Computed values

bismuth monoiodide (BiI) (space group Fm-3m) by r²SCAN+D3(BJ) -> electronic DOS in a window of about ±0.2 eV centered on the Fermi energy 0.802 states/eV per atom, average v_F 11.03 10⁵ m/s, ΔE (vs. C2/m phase) 665.2 meV per atom
Ti3Sn (space group Pm-3m), under uniaxial strain of +0.75% in the [001] direction by PBE -> electronic DOS in a window of about ±0.2 eV centered on the Fermi energy 1.425 states/eV per atom, average v_F 1.832 10⁵ m/s, E_strain 0.100 meV per atom, uniaxial stress (tension positive) 0.242 GPa
CoPtSi2 (space group Pmc21), +0.75% biaxial strain in the (001) plane by PBEsol -> maximum first-shell bond length around silicon 2.724 angstrom, lattice strain perpendicular to the (001) planes -0.592 %
LiBaP (space group P-62m), biaxially strained by +0.8% in the (0001) plane by PBE+D3(BJ) -> E_strain 0.613 meV per atom, average in-plane normal stress (+ tensile, − compressive) 0.481 GPa
TaWMoN3 (space group R3), biaxially strained by +1.5% in the (0001) plane by PBE -> electronic DOS in a window of about ±0.2 eV centered on the Fermi energy 0.518 states/eV per atom, E_strain 9.537 meV per atom, average in-plane normal stress (+ tensile, − compressive) 9.424 GPa
RbLaF4 (space group R-3m), biaxially strained by +1.6% in the (0001) plane by LDA -> theoretical lowest direct band-gap energy E_dir 6.597 eV
FeNiO2 (space group P3m1) by PBE -> cell parameter a 3.010 angstrom, unit-cell parameter c 14.74 angstrom, crystallographic density D_x 6.311 g/cc, mean nearest-neighbour distance 2.118 angstrom, minimum first-shell distance around Fe 2.123 angstrom, maximum first-shell bond length around iron 2.158 angstrom
CoNiAl2 (space group P4/mmm), +2.4% (100) biaxial strain, out-of-plane dimension fixed by LAK -> electronic DOS in a window of about ±0.2 eV centered on the Fermi energy 0.538 states/eV per atom, average v_F 3.850 10⁵ m/s
ordered SnS0.5Se0.5 (space group R-3m) by PBE -> K_0 51 GPa
MnRh2Ti (space group Fm-3m) by LAK -> electronic DOS in a window of about ±0.2 eV centered on the Fermi energy 0.251 states/eV per atom, average v_F 4.108 10⁵ m/s, spin polarisation in the vicinity of the Fermi level 33.73 %, highest spin moment of any atom 3.978 μB
FeB (space group Pnma), -4.5% uniaxial strain along [100], other dimensions held by PBEsol -> mean nearest-neighbour distance 1.935 angstrom, minimum first-shell distance around Fe 2.075 angstrom, maximum first-shell bond length around iron 2.114 angstrom
PdAu2In3 (space group Cmmm), biaxially strained by -3% in the (100) plane by r²SCAN -> V/N 21 Å3/atom
CuTe2Br, nanosheet, at the lattice parameters of CuTe2Cl by HSE06 -> theoretical energy gap 1.8 eV
Pt3Ag (space group Pm-3m) by r²SCAN -> average v_F 4.351 10⁵ m/s
Li2PtGa (space group F-43m) by r²SCAN -> V/N 14 Å3/atom; vs experiment: volume = 13.97 Å³/atom (diffraction)
K5Cl4I (space group R-3m) by vdW-DF-cx -> directionally averaged hole effective mass (harmonic mean) 1.232 m_e, G_Hill 8.99 GPa, isotropic Young's modulus in the Voigt–Reuss–Hill (VRH) scheme 22.78 GPa, elastic modulus C11 27.92 GPa, elastic modulus C12 8.47 GPa